Computed values

compound	symmetry	case	observed	method	remark	result
MgMn5Se6	P-62m	-	-	PBEsol+DMFT	-	largest local d moment surviving at long times in the paramagnet 4.821 Bohr magnetons; largest instantaneous d-shell moment m<sub>inst</sub> 4.839 Bohr magnetons
NbSi<sub>4</sub>C<sub>5</sub>	P3m1	V<sub>Si</sub><sup>0</sup> (site 4 of 4), simulation box of 70 atoms	-	optB88-vdW	-	N(E) within ~0.4 eV of E<sub>F</sub> 0.296 states/eV per atom
Ta<sub>6</sub>RhPt<sub>5</sub> (001) surface	Immm	film 11.8 angstroms in thickness	-	SCAN+rVV10	-	N(E) within ~0.2 eV of E<sub>F</sub> 0.787 states/eV per atom
Mg2Pb2TeSSe2	P-1, #2	-	-	LAK	doubtful: it includes the strain energy of another functional's geometry	mixing enthalpy with respect to C2/m MgPbSSe and C2/m MgPbTeSe 25.25 meV per atom
KPrTe<sub>2</sub>	R-3m	-	a = 4.597 Å (single crystal, single-crystal X-ray diffraction)	PBEsol	-	a 4.560 Å; c lattice constant 24.21 Å; theoretical density 4.974 g/cm^3; average nearest-neighbour interatomic distance 3.237 Å; minimum nearest-neighbour distance 3.149 Å
pyrite-type MgTe2	Pa-3	(110) surface, 7.4 Å film	-	HSE06@PBE	-	ionization energy 5.20 eV
Ag<sub>2</sub>CuIn<sub>4</sub> (001) surface	C2/m	film 10.5 angstroms in thickness	-	r2SCAN	doubtful	N(E) within ~0.2 eV of E<sub>F</sub> 0.406 states/eV per atom
Y<sub>3</sub>Cu<sub>2</sub>Zn<sub>4</sub> (001) surface	C2/m	film 22.7 angstroms in thickness	-	PBEsol	-	work function 3.19 eV
Sc5Ga2N7	C2/m	(100) surface, 9.8 Å film	-	LDA	doubtful: it includes the strain energy of another functional's geometry	surface energy γ 1.84 J m-2
In<sub>8</sub>Al<sub>4</sub>P<sub>6</sub>Sb<sub>3</sub>As<sub>3</sub>	Cm	-	-	PET-OMat-S (machine-learned potential)	-	mixing enthalpy with respect to P3m1 In<sub>4</sub>Al<sub>2</sub>P<sub>3</sub>As<sub>3</sub> and P3m1 In<sub>4</sub>Al<sub>2</sub>P<sub>3</sub>Sb<sub>3</sub> 2.893 meV per atom
platinum triiodide	P321	-	-	OFR2	-	N(E) within ~0.4 eV of E<sub>F</sub> 0.701 states/eV per atom
TaMoSi2C4	P3m1	-	-	r2SCAN+SOC	-	N(E) within ~0.4 eV of E<sub>F</sub> 0.371 states/eV per atom
Pt<sub>2</sub>Cu<sub>13</sub> (100) surface	P-1	film 10.6 angstroms in thickness	-	SG4	-	N(E) within ~0.2 eV of E<sub>F</sub> 0.369 states/eV per atom
Fe<sub>5</sub>CoPd<sub>2</sub>Pt<sub>2</sub>	Pmm2	-	-	HSE06	doubtful: it includes the strain energy of another functional's geometry	ΔH<sub>f</sub> -0.39 eV per atom
Cs<sub>4</sub>Na<sub>4</sub>Tl<sub>4</sub>Bi<sub>3</sub>Sb	R3m	-	-	r2SCAN	doubtful: the result may have an error that comes from the set-up or the analysis	effective mass of electrons 0.33 m_0
ordered Cd<sub>0.8</sub>Hg<sub>0.2</sub>Se<sub>0.2</sub>Te<sub>0.8</sub>	Cm	Hg<sub>Cd</sub><sup>0</sup> (next to 4 Te), 30-atom cell, μ<sub>i</sub> = μ<sub>i</sub>(pure element)	-	HSE06	doubtful: it includes the strain energy of another functional's geometry	formation energy E<sub>f</sub> 0.65 eV
NbNiSn	F-43m	(110) surface, 10.5 Å film	-	LDA	-	work function 4.60 eV
Mo<sub>3</sub>S<sub>3</sub>I	R-3	S<sub>i</sub><sup>0</sup>, simulation box of 28 atoms	-	r2SCAN	-	N(E) within ~0.4 eV of E<sub>F</sub> 0.459 states/eV per atom
Zr4S7Se	Cm	sheet, 1 layer	-	r2SCAN+D3(BJ)	-	ionization energy 6.64 eV
Sc<sub>3</sub>MnAl<sub>3</sub>Si<sub>2</sub> (10-10) surface	P-62m	film 22.8 angstroms in thickness	-	LDA	not the ground state	N(E) within ~0.2 eV of E<sub>F</sub> 0.721 states/eV per atom; spin polarization near the Fermi level -46.48 %; largest on-site spin moment 1.753 Bohr magnetons
B11 TiAg	P4/nmm	Sn substituting for Ti, 1 in 16	-	vdW-DF-cx	doubtful: it includes the strain energy of another functional's geometry	substitutional energy -0.13 eV
TiTa<sub>5</sub>Pt<sub>2</sub>	P-4m2	H<sub>i</sub><sup>0</sup>, 32-atom cell, μ<sub>i</sub> = μ<sub>i</sub>(pure element)	-	rMS-RPBEl	doubtful: it includes the strain energy of another functional's geometry	formation energy E<sub>f</sub> 0.46 eV
Ca<sub>5</sub>RhPd<sub>4</sub> (110) surface	P4/mmm	film 7.4 angstroms in thickness	-	HSE06	doubtful	N(E) within ~0.2 eV of E<sub>F</sub> 0.302 states/eV per atom
akimotoite (magnesium metasilicate)	R-3	Cr<sub>Mg</sub>, 1 out of 8	-	PBEsol	-	substitutional energy 4.13 eV